At the PET-OMat-S (machine-learned potential) level, RhGe2 [Fm-3m] shows a volume of 18 Å^3/atom. At the hybrid DFT (HSE06) level, cubic In$_2$Y$_6$N [Fm$\bar{3}$m] (remark: doubtful: it includes the strain energy of another functional's geometry) shows a formation energy of -0.8 eV/atom. According to DFT (LDA), trigonal Ga$_2$In$_2$PSb$_3$ [P3m1] has a volume of 29 Å^3/atom. At the DFT (r2SCAN) level, orthorhombic Ga$_6$Hf$_5$ [Cmmm] shows an electronic DOS in a window of about ±0.4 eV centered on the Fermi energy of 0.435 states/eV per atom. According to r2SCAN-L, NaYIn2I6 [R3] (remark: doubtful) has an electron band mass of 1.64 m₀. At the DFT (PBEsol) level, cubic AlZnIr$_2$ [Pm$\bar{3}$m] (remark: doubtful) shows an electronic DOS in a window of about ±0.4 eV centered on the Fermi energy of 0.266 states/eV per atom. According to RPA@r2SCAN, Re2AlGaSi2 [Pmma] has a ΔE relative to the P4mm configuration of 5.651 meV per atom. According to HSE06+D3(BJ), triclinic C$_{14}$H$_{10}$N$_4$O$_4$ [P$\bar{1}$] (-0.8% uniaxial strain along [100]) has a volume of 11 Å^3/atom. As measured, unstrained C14H10N4O4 (P-1) has a volume of 10.53 Å³/atom (298 K, diffraction). At the OFR2 level, Ir2GaB2 [I4/mmm] shows a formation energy of -0.3 eV/atom. According to HSEsol, cubic phosphorus [Pa$\bar{3}$] (at 3 GPa) has a calculated bandgap of 0.0 eV. When P (A17, Cmce) at ambient pressure is measured, the band gap is 0.3 eV. At the DFT (r2SCAN) level, NdNiAl2 intermetallic [Cmcm] (+2% strain along the [001] axis, no transverse cell relaxation) (remark: doubtful: the run may have ended in a false, metastable or unconverged electronic or spin state) shows a magnetization M of 1.0 μB per atom. According to rVV10, triclinic C$_{24}$H$_{15}$NF$_6$O$_8$S$_8$ [P$\bar{1}$] has a bulk modulus K of 29 GPa.